First-principles data

| crystal | space group | case | method | remark | result | measured |
|---|---|---|---|---|---|---|
| Hf2NbSe3Te3 | P3m1 | - | SevenNet-l3i5 (machine-learned potential) | doubtful: it includes the strain energy of another functional's geometry | formation enthalpy -0.90 eV/atom | - |
| antiperovskite Sr3SnO | Pm-3m | -3% biaxial strain in the (001) plane | DFT-LDA | - | V/N 24.2 Å³ per atom | - |
| PbS | Cmcm | - | r2SCAN+rVV10 | - | theoretical lowest direct bandgap 1.459 eV | PbS (rocksalt, Fm-3m): smallest direct gap 0.41 eV (300 K) |
| CaPbCu4O6 | Pmm2 | - | PBEsol+DMFT | - | largest long-lived d-shell local moment in the paramagnetic state 0.816 μ_B; largest instantaneous d-shell magnetic moment 0.934 μ_B | - |
| Mn4FeNi3 | Pmmm | -1% uniaxial strain along [010] | SevenNet-0 (machine-learned potential) | - | V/N 12.1 Å³ per atom | - |
| C10H15N3O8 | P1 | - | revTPSS | - | mh* (harmonic average over directions) 3.166 m₀ | - |
| Rh | - | - | DFT (PBEsol) | - | V/N 13.5 Å³ per atom | volume 13.75 Å³/atom (diffraction) |
| WTi2S2Te4 | P3m1 | - | rev-vdW-DF2 | - | density of states within about 0.2 eV of the Fermi energy 0.766 states/eV per atom | - |
| Pb4H6Cl10Si4 | P-1 | - | rVV10 | doubtful | mh* (harmonic average over directions) 4.520 m₀ | - |
| Nb4W2Mo3 | P-3m1 | - | rSCAN | - | density of states within about 0.2 eV of the Fermi energy 0.545 states/eV per atom | - |
| ordered Hg0.4Cd0.6Te | R3m | +2% biaxial strain in the (11-20) plane | BLYP+D3(BJ) | - | elastic strain energy 4.492 meV atom⁻¹; mean biaxial stress (tension positive) 1.072 GPa | - |
| Sc2AuTl | P4/mmm | - | PET-MAD-S 1.6 (machine-learned potential) | - | modulus of rigidity (Hill average) 30.21 GPa; Hill-averaged Young's modulus 80.80 GPa; elastic stiffness coefficient c11 120.0 GPa; elastic stiffness coefficient c12 65.56 GPa; elastic stiffness coefficient c13 67.80 GPa; elastic stiffness coefficient c33 103.5 GPa | - |
| Cu2MgGeS2Se2 | C2 | - | MACE-MPA-0 (machine-learned potential) | - | formation enthalpy -0.55 eV/atom | - |
| MoReS4 | P21/m | - | r2SCAN+D3(BJ) | - | shortest S–neighbor distance in the first coordination shell 2.333 Å; maximum first-shell bond length around sulfur 2.507 Å | - |
| Ag2ZnSnS4 | I-42m | - | DFT-LDA | - | V/N 21.9 Å³ per atom | - |
| Co3RuAg6Cu6 | Pm | +1% uniaxial strain along [100], other dimensions held | DFT (PBEsol) | - | density of states within about 0.4 eV of the Fermi energy 0.706 states/eV per atom; spin polarization ratio near the Fermi energy -46.39 %; largest on-site spin moment 1.759 μ_B; elastic strain energy 1.053 meV atom⁻¹; uniaxial tensile stress (negative in compression) 2.520 GPa | - |
| monoclinic AlNbO4 | - | -0.8% uniaxial strain along [010] | PET-OMat-S (machine-learned potential) | - | elastic strain energy 0.696 meV atom⁻¹; uniaxial tensile stress (negative in compression) -2.201 GPa | - |
| Kr | Fm-3m | - | r2SCAN+D3(BJ) | - | V/N 46.3 Å³ per atom | - |
| Cs2CuSnTeSe3 | Cm | - | hybrid DFT (HSE06) | - | average Cu-site bond length (4 nearest neighbors) 2.554 Å | - |
| oxide argyrodite Li6PO5Br | - | - | hybrid DFT (HSE06) | - | V/N 10.9 Å³ per atom | - |
| W2Rh2CoAl5 | P1 | P1 order | PET-OMat-S (machine-learned potential) | - | bulk elastic modulus 170 GPa | - |
| ordered ZnS0.5Se0.5 | Cm | -1% uniaxial strain along [100] | DFT (r2SCAN) | - | mh* (harmonic average over directions) 0.399 m₀; elastic strain energy 0.642 meV atom⁻¹; uniaxial tensile stress (negative in compression) -0.904 GPa | - |
| MnCu2 | Immm | - | DFT (PBEsol) | - | bulk elastic modulus 146 GPa | - |
| parawollastonite-type CdSiO3 | - | +2% uniaxial strain along [010] | DFT (r2SCAN) | - | lowest optical phonon frequency at Γ (imaginary shown as negative) 40.36 cm-1 | - |